{"formula": "calcite CaCO3", "sg": "R-3c", "xc": "PBEsol", "lattice parameter a [angstrom]": 5.007, "unit-cell parameter c [angstrom]": 16.86, "crystallographic density D_x [g/cm^3]": 2.725, "average nearest-neighbor distance [angstrom]": 1.506, "average bond length from Ca to its 6 closest atoms [angstrom]": 2.350, "expt.": "a = 4.996, c = 17.086 Å (calcite, powder, precipitated at 50 C, no additive, XRD), density = 2.72 g/cm³ (calcite, specific gravity)"}
{"formula": "Ge1 Pb1 S3", "sg": "P21/c, #14", "xc": "rev-vdW-DF2", "lattice parameter a [angstrom]": 7.235, "lattice parameter b [angstrom]": 10.35, "unit-cell parameter c [angstrom]": 6.890, "crystallographic density D_x [g/cm^3]": 5.019, "average nearest-neighbor distance [angstrom]": 2.338, "lattice parameter β (conventional cell) [degrees]": 105.2, "expt.": "density = 5.05 g/cm³ (monoclinic)"}
{"formula": "Al4 As5 Ga2 P1", "sg": "P3m1, #156", "case": "mercury dopant on a gallium site (site 1 of 2), 12.5% Hg substitution", "xc": "PBEsol", "lattice parameter a [angstrom]": 3.981, "unit-cell parameter c [angstrom]": 19.75, "average nearest-neighbor distance at the 4-coordinate dopant site [angstrom]": 2.584, "volume change per atom [%]": 0.765}
{"formula": "CuAu-ordered InGaP2", "sg": "P-4m2", "case": "Sn substituting for In, 1 in 8", "xc": "PBEsol", "lattice parameter a [angstrom]": 3.996, "unit-cell parameter c [angstrom]": 5.712, "average nearest-neighbor distance at the 4-coordinate dopant site [angstrom]": 2.541, "volume change per atom [%]": 0.705}
{"formula": "SnGe3Si2N8", "sg": "Pm", "case": "Al substituting for Ge (site 2 of 3), 1 in 6", "xc": "r2SCAN", "lattice parameter a [angstrom]": 8.037, "lattice parameter b [angstrom]": 3.075, "unit-cell parameter c [angstrom]": 8.081, "average nearest-neighbor distance at the 4-coordinate dopant site [angstrom]": 1.822, "volume change per atom [%]": 0.598}
{"formula": "ordered ZnSe0.8Te0.2", "sg": "R3m, #160", "xc": "LDA", "lattice parameter a [angstrom]": 4.007, "unit-cell parameter c [angstrom]": 49.06}
{"formula": "PbCl2-type SnCl2", "case": "bromine dopant on a chlorine site (3-fold site), site fraction 1/16", "xc": "rev-vdW-DF2", "lattice parameter a [angstrom]": 7.733, "lattice parameter b [angstrom]": 4.395, "unit-cell parameter c [angstrom]": 9.224, "average nearest-neighbor distance at the 3-coordinate dopant site [angstrom]": 3.030, "volume change per atom [%]": 0.768}
{"formula": "ordered Si1.5Ge0.5C", "sg": "Pm, #6", "case": "tin dopant on a germanium site (site 1 of 2), site fraction 1/4", "xc": "PBE", "lattice parameter a [angstrom]": 6.312, "lattice parameter b [angstrom]": 3.233, "unit-cell parameter c [angstrom]": 8.211, "average nearest-neighbor distance at the 4-coordinate dopant site [angstrom]": 2.481, "volume change per atom [%]": 3.667}
{"formula": "Cd1 Hg2 Pr1", "sg": "Fm-3m, #225", "xc": "PBEsol", "remark": "not the ground state", "lattice parameter a [angstrom]": 7.202}
{"formula": "C2 V1 W1", "sg": "Pmm2, #25", "case": "boron dopant on a carbon site (next to 4 V and 2 W), 25% B substitution", "xc": "PBE", "lattice parameter a [angstrom]": 2.820, "lattice parameter b [angstrom]": 2.893, "unit-cell parameter c [angstrom]": 5.009, "average nearest-neighbor distance at the 6-coordinate dopant site [angstrom]": 2.191, "volume change per atom [%]": 2.525}
{"formula": "Ag2 Au1 Sn1", "sg": "P3m1, #156", "xc": "PBEsol", "lattice parameter a [angstrom]": 3.029, "unit-cell parameter c [angstrom]": 9.469}
{"formula": "Hf2CH", "sg": "R-3m, #166", "case": "phosphorus dopant on a carbon site, site fraction 1/7", "xc": "PBEsol", "lattice parameter a [angstrom]": 3.318, "unit-cell parameter c [angstrom]": 15.65, "average nearest-neighbor distance at the 6-coordinate dopant site [angstrom]": 2.440, "volume change per atom [%]": 3.437}
{"formula": "Cu1 O3 Sr2", "sg": "Immm, #71", "xc": "PBE", "lattice parameter a [angstrom]": 3.543, "lattice parameter b [angstrom]": 3.977, "unit-cell parameter c [angstrom]": 12.66, "crystallographic density D_x [g/cm^3]": 5.337, "average nearest-neighbor distance [angstrom]": 2.150, "separation of the closest pair of atoms [angstrom]": 1.961, "expt.": "a = 12.72, b = 3.904, c = 3.496 Å (orthorhombic chain cuprate, powder X-ray diffraction, on the paper's own axes)"}
{"formula": "zinc-blende GaN", "sg": "F-43m", "case": "Ge substituting for Ga, 1 in 27", "xc": "PBE", "lattice parameter a [angstrom]": 4.559, "average nearest-neighbor distance at the 4-coordinate dopant site [angstrom]": 1.919, "volume change per atom [%]": 0.683}
{"formula": "ordered GaP0.4As0.6", "sg": "I-4m2, #119", "xc": "LDA", "lattice parameter a [angstrom]": 3.905, "unit-cell parameter c [angstrom]": 27.63}
{"formula": "As2 Ba1 Mn2", "sg": "I4/mmm, #139", "xc": "PBE", "remark": "not the ground state", "lattice parameter a [angstrom]": 3.898, "unit-cell parameter c [angstrom]": 13.49, "expt.": "a = 4.163, c = 13.448 Å (ThCr2Si2-type tetragonal, powder X-ray diffraction)"}